* LiGeAsO₅ (C2/m): HSE06 hybrid DFT computed minimum vertical gap between the valence and conduction bands 5.28 eV
* C12H10 (P21/c): HSE06+D3 computed minimum vertical gap between the valence and conduction bands 4.29 eV, density ρ 1.28 g/cc, energy relative to the most stable decomposition products 147 meV/atom
* AcHO (Pnma): HSE06 hybrid DFT computed minimum vertical gap between the valence and conduction bands 5.06 eV
* HfPtSi (F-43m): HSE06 hybrid DFT computed minimum vertical gap between the valence and conduction bands 2.81 eV
* CaTiWFeCoAs₃ (P3m1): r2SCAN meta-GGA computed minimum vertical gap between the valence and conduction bands 0.89 eV
* chalcopyrite beryllium silicon nitride: HSE06 hybrid DFT computed minimum vertical gap between the valence and conduction bands 4.87 eV
* Pb₃Bi₂Te₆ (P3₁12): HSE06 hybrid DFT computed minimum vertical gap between the valence and conduction bands 1.12 eV
* HgCdP4 (Pc): r2SCAN meta-GGA computed minimum vertical gap between the valence and conduction bands 1.80 eV
* Zn₁₆SnP₁₂ (C2/c): r2SCAN meta-GGA computed minimum vertical gap between the valence and conduction bands 0.34 eV
* MgNb2O6 (Pbcn): HSE06 hybrid DFT computed minimum vertical gap between the valence and conduction bands 5.30 eV, density ρ 5.00 g/cc, energy relative to the most stable decomposition products -44 meV/atom; vs measured: optical gap 4.2 eV (single crystal, 15 K, optical absorption edge), density 5.04 g/cm³ (columbite)
* CsCuZnTiS₄ (P2): HSEsol computed minimum vertical gap between the valence and conduction bands 2.95 eV, computed energy gap including spin-orbit interaction 2.94 eV, density ρ 3.27 g/cc, energy relative to the most stable decomposition products 40 meV/atom
* B-niobium(V) oxide: HSE06 hybrid DFT computed minimum vertical gap between the valence and conduction bands 4.27 eV, density ρ 5.24 g/cc; vs measured: density 5.29 g/cm³ (B, X-ray); Nb2O5 (orthorhombic, Pbam): band gap 3.5 eV
* Na₄CoGa₃O₈ (R3̄m): HSE06 hybrid DFT computed minimum vertical gap between the valence and conduction bands 4.46 eV, computed energy gap including spin-orbit interaction 4.24 eV
* GeAs (R3m): HSE06 hybrid DFT computed minimum vertical gap between the valence and conduction bands 0.91 eV; vs measured: GeAs (monoclinic layered, C2/m): band gap 0.8 eV (single crystal, 77 K, scanning tunnelling spectroscopy)
* Si₃F₁₀ (Pm): HSE06 hybrid DFT computed minimum vertical gap between the valence and conduction bands 3.13 eV, density ρ 1.77 g/cc, energy relative to the most stable decomposition products 43 meV/atom
* ZnBeO₂ (Pna2₁): HSE06 hybrid DFT computed minimum vertical gap between the valence and conduction bands 4.70 eV